DFT results

| Crystal | Space group | Theory | Remark | Result | experiment |
|---|---|---|---|---|---|
| CuSi3 | P-6m2, #187 | PBE | - | crystallographic density Dx 4.462 g/cm³; nearest-neighbor distance averaged over all atoms 2.631 angstrom; length of lattice vector a 2.664 angstrom; lattice parameter c 8.948 angstrom; average nearest-neighbor distance at the 12-coordinate Cu site 2.642 angstrom | - |
| HfGeSi2O8 | P2, #3 | r2SCAN | - | crystallographic density Dx 5.888 g/cm³; nearest-neighbor distance averaged over all atoms 1.812 angstrom; length of lattice vector a 5.178 angstrom; b 5.216 angstrom; lattice parameter c 5.187 angstrom; lattice parameter β (conventional cell) 118.8 ° | - |
| In4YSc3N8 | P3m1, #156 | r2SCAN | - | crystallographic density Dx 5.355 g/cm³; nearest-neighbor distance averaged over all atoms 2.140 angstrom; length of lattice vector a 3.604 angstrom; lattice parameter c 21.91 angstrom; average nearest-neighbor distance at the 4-coordinate Y site 2.225 angstrom | - |
| BaCr2As2 | I4/mmm, #139 | PBE | not the ground state | crystallographic density Dx 5.904 g/cm³; nearest-neighbor distance averaged over all atoms 2.659 angstrom; length of lattice vector a 4.114 angstrom; lattice parameter c 13.00 angstrom; average nearest-neighbor distance at the 4-coordinate Cr site 2.453 angstrom | a = 3.967, c = 13.621 Å (Guinier powder XRD) |
| CrAlCl6 | R3 | rev-vdW-DF2 | - | crystallographic density Dx 2.757 g/cm³; nearest-neighbor distance averaged over all atoms 2.331 angstrom; length of lattice vector a 5.943 angstrom; lattice parameter c 17.23 angstrom; average nearest-neighbor distance at the 6-coordinate Al site 2.330 angstrom | - |
| beta′-AgZn | Pm-3m | PBEsol | - | crystallographic density Dx 9.493 g/cm³; nearest-neighbor distance averaged over all atoms 2.700 angstrom; length of lattice vector a 3.118 angstrom; average nearest-neighbor distance at the 8-coordinate Ag site 2.700 angstrom | a = 3.16 Å (β', cP2) |
| HgMnS2 | R3m, #160 | PBEsol | not the ground state | crystallographic density Dx 5.736 g/cm³; nearest-neighbor distance averaged over all atoms 2.415 angstrom; length of lattice vector a 4.046 angstrom; lattice parameter c 19.59 angstrom; average nearest-neighbor distance at the 4-coordinate Hg site 2.536 angstrom | - |
| MnFeCo3Pt3 | P4mm, #99 | PBE | - | crystallographic density Dx 13.70 g/cm³; nearest-neighbor distance averaged over all atoms 2.552 angstrom; length of lattice vector a 3.806 angstrom; lattice parameter c 7.302 angstrom; average nearest-neighbor distance at the 12-coordinate Pt site 2.717 angstrom | - |